DFT results

| crystal | symmetry | case | functional | remark | result | lab value |
|---|---|---|---|---|---|---|
| NaBO2 | P2_1/c, no. 14 | - | PBEsol | doubtful | harmonic mean of the directional hole effective masses 2.886 m_0 | - |
| B3N2P | Cm, no. 8 | +2.4% strain applied along the [010] axis | LDA | - | electron effective mass m* 0.47 m_0 | - |
| Lu3ScCo2 | Fd-3m | - | PBE | - | formation energy -0.17 eV/atom | - |
| W2Mo2S3Se5 | P3m1, no. 156 | pressure: 8 GPa | PBE+D3(BJ) | - | lattice parameter a 3.158 angstrom; c-axis lattice parameter 23.64 angstrom; mass per unit volume 8.545 g/cm³; mean nearest-neighbor separation 2.442 angstrom; shortest W–neighbor distance in the first coordination shell 2.389 angstrom; maximum first-shell W–neighbour separation r_max 2.509 angstrom | - |
| Al2PSb | P4/mmm, no. 123 | pressure: 3 GPa | PET-OMAD-S (machine-learned potential) | - | volume 19.0 Å^3/atom | - |
| CoNiSi4 | R-3m | +1% biaxial strain in the (0001) plane | LDA | - | volume 12.5 Å^3/atom | - |
| CuPt-ordered InGaP2 | R3m, no. 160 | - | CHGNet 0.3.0 (machine-learned potential) | - | volume 23.1 Å^3/atom | - |
| KBiS2 | Cmmm, no. 65 | P2/m-ordered, unlike-pair fraction 67% | r2SCAN | - | volume 25.7 Å^3/atom | KBiS2 (R-3m): volume = 27.18 Å³/atom (293 K, diffraction) |
| SnGe | R-3m, no. 166 | -4.5% (11-20) biaxial strain | PET-OMat-S (machine-learned potential) | - | volume 28.8 Å^3/atom | - |
| Sb2Ga3AlP6 | P1, no. 1 | - | PET-OMat-S (machine-learned potential) | - | incompressibility 56 GPa | - |
| Zn7SSe6 | Imm2, no. 44 | -1.2% strain applied along the [100] axis | PBEsol | - | energy relative to the unstrained structure 0.840 meV atom⁻¹; tension-positive uniaxial stress -0.966 GPa | - |
| LiPd2Sn | Fm-3m | - | r2SCAN | - | elastic stiffness coefficient c44 59.09 GPa; Poisson's ratio from the Hill-averaged bulk and shear moduli 0.400 | - |
| WMoC2 | P63/mmc | -1.5% biaxial strain in the (0001) plane | PBEsol | - | volume 10.1 Å^3/atom | - |
| LaY2LuO6 | P3m1 | - | PW91 | - | computed VBM–CBM gap 3.94 eV | - |
| C | - | isolated sheet | PBEsol | without LO-TO splitting | ω_max(Γ) 1588 cm⁻¹ | - |
| Mo2Co | Fm-3m | - | PBEsol | - | DOS within ~0.2 eV of E_F 1.300 states/eV per atom | - |
| CdHg2STe2 | P3m1, no. 156 | - | WC | doubtful: it includes the strain energy of another functional's geometry | formation energy -0.19 eV/atom | - |
| Eu2STe | R-3m, no. 166 | - | PBEsol | - | mean carrier speed at the Fermi energy 1.528 10⁵ m/s; largest local magnetic moment (spin contribution) 6.573 Bohr magnetons | - |
| antifluorite Mg2Pb | - | -1.5% (001) biaxial strain | PBE | - | computed VBM–CBM gap 0.00 eV | - |
| Cd2SSe | Cm, no. 8 | Cm-ordered, unlike-pair fraction 56% | r2SCAN | - | formation energy -0.77 eV/atom | - |
| RhPt | R-3m, no. 166 | - | PET-OMat-S (machine-learned potential) | - | volume 14.8 Å^3/atom | - |
| GaAlPSb | P3m1, no. 156 | - | PBE | - | Θ_D (elastic) 334.2 K | - |
| Cd2SO | P4/mmm | - | r²SCAN+rVV10 | - | computed VBM–CBM gap 0.55 eV | - |
| GaAlP2 | Pmc2_1, no. 26 | [010]–[001] shear strain: +2.25% | PBE | doubtful | electron effective mass m* 0.32 m_0 | - |